Computed values

MgO<sub>3</sub>Zn<sub>2</sub> in C2/m, #12, ε<sub>biax</sub> = +1.5% in the (001) plane by MACE-MPA-0 (machine-learned potential) => energy relative to the unstrained cell 4.500 meV/atom, mean in-plane stress, positive in tension 4.687 GPa
Cu<sub>2</sub>PbSe<sub>5</sub>Sn in P3m1, #156 by rev-vdW-DF2 => volume 22.4 Å³ per atom
BiO<sub>3</sub>Ru in R3c, #161 by DFT-PBE (remark: without LO-TO splitting) => highest zone-center phonon 520 cm⁻¹
ordered Sn<sub>0.5</sub>Si<sub>0.5</sub>O<sub>2</sub> in C2, #5, ε<sub>biax</sub> = +1.2% in the (010) plane by PBE+D3(BJ) => calculated smallest direct gap 2.207 eV
Sn3N4 in I-43d by DFT (r2SCAN) => volume 14.9 Å³ per atom
O<sub>3</sub>PbSe, 2D sheet by DFT-PBE => hole mass (harmonic mean over directions) 2.280 m_e
RhCuAl4 in P4/mmm by PET-OMat-S (machine-learned potential) (remark: without LO-TO splitting) => highest zone-center phonon 377 cm⁻¹
AlCo<sub>2</sub>Ti in P4/mmm, #123, uniaxially strained by -4.5% along [001], zero transverse strain by RPBE => magnetic moment 0.23 μB per atom; vs measured: unstrained AlCo2Ti (L2_1, Fm-3m): saturation moment per atom = 0.177 μB
TiWO5 in Pm by r²SCAN+rVV10 (remark: doubtful) => electron effective mass 0.75 electron masses
ordered Mg<sub>0.5</sub>Zn<sub>0.5</sub>O in P3m1, #156, external pressure of 10 GPa by HSE06@PBE => calculated band gap 3.45 eV; vs measured: Mg0.5Zn0.5O (alloy, P63mc): band gap = 4.5 eV (film)
β-GaSe in P63/mmc by r²SCAN+D3(BJ) => volume 24.5 Å³ per atom; vs measured: volume = 24.24 Å³/atom (diffraction)
Cl<sub>6</sub>CsLi<sub>4</sub>Rb in C2/m, #12 by rVV10 => calculated smallest direct gap 4.863 eV